First-principles data

Crystal; Space group; Case; measured; Functional; Remark; Result
thortveitite-type manganese pyrophosphate; C2/m, no. 12; -; volume 11.45 Å³/atom (diffraction); AM05; -; cell volume per atom 11 Å3/atom
aluminum nitride; -; -1.5% biaxial strain in the (0001) plane; unstrained AlN (P63mc): band gap 6.23 eV (300 K); WC; -; computed electronic band gap 4.3 eV
FeCoW2O8; P2, no. 3; +2% biaxial strain in the (001) plane; -; DFT (PBE); -; net magnetization 0.6 μB per atom
HfZr2MoO8; P-4m2, no. 115; -; -; DFT (PBE); -; formation energy from the elements -3.0 eV/atom
LaLiTi2O6; P4/mmm, no. 123; -; -; HSE03; -; computed direct band gap 3.474 eV
FePtNi; P3m1; -; -; DFT (PBEsol); -; cell volume per atom 13 Å3/atom
GeSb2S4; R-3m; -; -; PET-MAD-S 1.6 (machine-learned potential); doubtful: it includes the strain energy of another functional's geometry; formation energy from the elements -0.1 eV/atom
B2 CdAu; Pm-3m; -; -; DFT (PBE); -; "density of states within about 0.2 eV of the Fermi energy 0.259 states/eV per atom; Fermi velocity averaged over the Fermi surface 15.15 10⁵ m/s"